DFT results

Calculations on KLaCuH₅ [Ama2, No. 40] with r2SCAN meta-GGA yield a cell volume per atom of 14.4 Å3/atom. In the lab, InTe (Fm-3m) shows a volume of 29.22 Å³/atom (diffraction). Calculations on InTe [P6̄2c, No. 190] with r2SCAN meta-GGA yield a cell volume per atom of 39.3 Å3/atom. Measurements on Al2O3 (R-3c) find a volume of 8.50 Å³/atom (diffraction). With r2SCAN meta-GGA, we obtain for Al₂O₃ [Pbcn, No. 60] a cell volume per atom of 8.3 Å3/atom. When RbLiO (Pnma) is measured, the volume is 17.11 Å³/atom (diffraction). With r2SCAN meta-GGA, we obtain for RbLiO [Pnma, No. 62] a cell volume per atom of 16.9 Å3/atom. With r2SCAN+rVV10, we obtain for KGaBr₄ [R3c, No. 161] a cell volume per atom of 33.1 Å3/atom. Calculations on Bi₂MgO₄ [P4₂/mbc, No. 135] with HSE06 hybrid DFT yield a cell volume per atom of 16.3 Å3/atom. Calculations on Ag₂ZnF₄ [Fd3̄m, No. 227] with r2SCAN meta-GGA yield a cell volume per atom of 15.2 Å3/atom. With r2SCAN meta-GGA, we obtain for MnNiGa₂ [C2/m, No. 12] a cell volume per atom of 13.0 Å3/atom. Calculations on ZrTiSn₂O₆ [R3, No. 146] with r2SCAN meta-GGA yield a cell volume per atom of 17.1 Å3/atom. With r2SCAN meta-GGA, we obtain for Zr6Pb4C3 [R-3m] a cell volume per atom of 19.7 Å3/atom. When SiS2 (I-42d) is measured, the volume is 21.34 Å³/atom (diffraction). Calculations on SiS2 [Pn-3m] with HSE06 hybrid DFT yield a cell volume per atom of 47.0 Å3/atom. Calculations on Ca2ZnAl [Pmc21] with r2SCAN meta-GGA yield a cell volume per atom of 27.5 Å3/atom. With r2SCAN meta-GGA, we obtain for HfNi₃ [P6₃/mmc, No. 194] a cell volume per atom of 12.6 Å3/atom. Calculations on Ta₃Pt₂ [I4/mmm, No. 139] with r2SCAN meta-GGA yield a cell volume per atom of 16.9 Å3/atom. Experimentally, Cs2CrO4 (Pnma) has a volume of 20.71 Å³/atom (diffraction). With r2SCAN+U, we obtain for Cs2CrO4 [C2/m] a cell volume per atom of 21.6 Å3/atom. With r2SCAN meta-GGA, we obtain for LiV₆O₇ [R3̄m, No. 166] a cell volume per atom of 9.6 Å3/atom. Experimentally, NbTe4 (P4/mcc) has a volume of 27.67 Å³/atom (diffraction). Calculations on NbTe₄ [P4/ncc, No. 130] with r2SCAN+rVV10 yield a cell volume per atom of 29.7 Å3/atom. Calculations on TaNbMoBAs [Cmcm] with r2SCAN+rVV10 yield a cell volume per atom of 14.6 Å3/atom. When MnUO4 (Imma) is measured, the volume is 13.06 Å³/atom (diffraction). Calculations on MnUO₄ [Imma, No. 74] with r2SCAN+U yield a cell volume per atom of 13.1 Å3/atom. Calculations on LiCu₄Mg₉BeAl₅Te₂₀ [P1, No. 1] with r2SCAN+rVV10 yield a cell volume per atom of 29.7 Å3/atom. With r2SCAN meta-GGA, we obtain for Ti₂ClF₇ [C2/c, No. 15] a cell volume per atom of 16.0 Å3/atom. Calculations on Ti₁₃Nb₃N₁₆ [Pm3̄m, No. 221] with r2SCAN meta-GGA yield a cell volume per atom of 9.7 Å3/atom. With r2SCAN meta-GGA, we obtain for BaPbAlTaO6 [F-43m] a cell volume per atom of 12.4 Å3/atom. With r2SCAN meta-GGA, we obtain for MgGa₂SiP₄ [I4̄2m, No. 121] a cell volume per atom of 20.6 Å3/atom. Calculations on Zr₃Pd₃CdAs₂ [Imm2, No. 44] with r2SCAN+rVV10 yield a cell volume per atom of 19.7 Å3/atom. Calculations on Sr3Nb4O12 [Cmmm] with r2SCAN meta-GGA yield a cell volume per atom of 13.4 Å3/atom. Calculations on Bi₂Cu₄ThO₄S₄ [I4/mmm, No. 139] (no spin) with r2SCAN+rVV10 yield a cell volume per atom of 16.2 Å3/atom. With r2SCAN+rVV10, we obtain for Na₂Hg₂CdS₄ [Pbcn, No. 60] a cell volume per atom of 22.8 Å3/atom. With HSE06 hybrid DFT, we obtain for LuSI [Pmmn, No. 59] a cell volume per atom of 36.5 Å3/atom. With r2SCAN meta-GGA, we obtain for Ru₂Ta₃O₁₀ [P2₁/c, No. 14] a cell volume per atom of 11.4 Å3/atom. Calculations on Sr₁₀Ca₂Ga₄Al₁₀O₃₂Te [I4̄, No. 82] with r2SCAN meta-GGA yield a cell volume per atom of 16.1 Å3/atom. Calculations on La₃₂CTe₂₃ [I4̄, No. 82] with r2SCAN+rVV10 yield a cell volume per atom of 31.2 Å3/atom.